tetragonal KSrBiBr2 (P4/nmm) was studied in DFT (r2SCAN), where its width of the transparency window above the lowest plasmon equals 0.23 eV, its width of the photon-energy range with indefinite permittivity equals 2.02 eV, its C* equals 57, its CIE 1976 lightness (L*) equals 71, its CIE a* equals 14 and its color coordinate b* equals 55.

Zr5Sn4 (P63/mcm) was studied in DFT (r2SCAN), where its mass density equals 7.69 g/cm^3, its energy above the convex hull of competing phases equals -38 meV atom⁻¹, its E_coh per atom equals 5.26 eV per atom and its Fermi-level density of states equals 0.48 per eV per atom.

Within hybrid DFT (HSE06), rhombohedral Lu4Nb2O11 (R32) is found to have a theoretical energy band gap of 5.6 eV.

AuI (I41/amd) was studied in r2SCAN+D4, averaged at 300 K, where its average effective mass of holes equals 0.83 mₑ.

orthorhombic KCuZrS3 (Cmcm) was studied in an independent-particle absorption spectrum (r2SCAN, shifted to HSE06's gap), where its ion-clamped dielectric constant within the independent-particle approximation (IPA) equals 6.90, its static birefringence Δn (IPA) equals 0.427, its index of refraction n(λ → ∞) at the independent-particle level equals 2.63, its polarization anisotropy of the absorption onset equals 0.74 eV and its theoretical offset of the absorption edge above Eg equals 0.05 eV.

Within DFT (r2SCAN), tetragonal Ca2RhH4 (I4/mmm) is found to have a magnetic moment per atom of 0.0 μ_B/atom.

hexagonal Li3Sb was studied in DFT (r2SCAN), where its mass density equals 3.00 g/cm^3, its energy above the convex hull of competing phases equals -84 meV atom⁻¹ and its E_coh per atom equals 2.56 eV per atom. Experimentally, it has a density of 2.98 g/cm³ (α, from unit cell).

Within r2SCAN+rVV10, orthorhombic Sr2SnSeS3 (Ama2) is found to have a magnetic moment per atom of 0.0 μ_B/atom.

orthorhombic Li2VO2N (Imm2) was studied in hybrid DFT (HSE06), where its theoretical Eg^dir equals 3.97 eV.

Hf4C3F2 (P-3m1) was studied in r2SCAN+rVV10, where its mass density equals 11.27 g/cm^3, its energy above the convex hull of competing phases equals 74 meV atom⁻¹, its E_coh per atom equals 7.59 eV per atom and its Fermi-level density of states equals 0.17 per eV per atom.

Li9Zn2P2F7 (P4/nmm) was studied in a learned potential, Reuss's bound at 300 K, on a structure that the potential relaxed and DFT didn't, where its MLFF Reuss bound on the bulk modulus at T = 300 K equals 57.9 GPa.

PdGa2 (Fm-3m) was studied in DFT (r2SCAN), where its cell volume per atom equals 17 Å^3/atom.

Within DFT-PBEsol, Mo2B (Cmcm) is found to have an E_f of -0.3 eV per atom. As measured, Mo2B (tetragonal, I4/mcm) has a formation enthalpy of -106.8 kJ/mol.

B2 LuPd was studied in PBEsol, at 300 K with vibrations, where its V(300 K) from PBEsol including phonons equals 19.69 Å^3/atom. In experiments on it, the volume is 20.04 Å³/atom (diffraction).

Within r2SCAN+rVV10, orthorhombic Zn2(NH2)F3 (P2221) is found to have a shear modulus G of 8.5 GPa and an elastic modulus (E) of 22.7 GPa.

trigonal In2Ga4O9 (P-3c1) was studied in r2SCAN, averaged at 300 K, where its average effective mass of holes equals 4.12 mₑ.